First-principles data

Formula, Symmetry, Case, Method, Remark, ω_max(Γ) [1/cm], experimental value
orthorhombic AlGeSiTi2, No. 44, -, HSE, without LO-TO splitting, 466, -
D03 triiron aluminide, -, -, SevenNet-0 (machine-learned potential), without LO-TO splitting, 335, -
tetragonal AgI4In, No. 82, -, MACE-MPA-0 (machine-learned potential), without LO-TO splitting, 163, -
rhombohedral barium titanium oxide, -, -, r²SCAN, without LO-TO splitting, 525, "highest zone-centre phonon 522 cm⁻¹ (single crystal, Raman scattering)"
monoclinic AgAuS4, No. 13, -, r²SCAN, without LO-TO splitting, 481, -
orthorhombic SSeZr, No. 31, -, rVV10, without LO-TO splitting, 305, -
tetragonal Al3Co4Ge, No. 123, -, GGA-PBEsol, without LO-TO splitting, 385, -
hexagonal LaRu, No. 194, -, HSEsol, without LO-TO splitting, 310, -
cubic Cl2KRb, No. 225, -, r²SCAN, without LO-TO splitting, 137, -
tetragonal F4MgRbTl, No. 107, ε_biax = +2.4% in the (001) plane, r²SCAN+D4, without LO-TO splitting, 473, -
orthorhombic AlGaSe2, No. 62, -, GGA-PBEsol, without LO-TO splitting, 406, -
cubic hafnium trialuminide, No. 221, at 12 GPa, r²SCAN, without LO-TO splitting, 378, -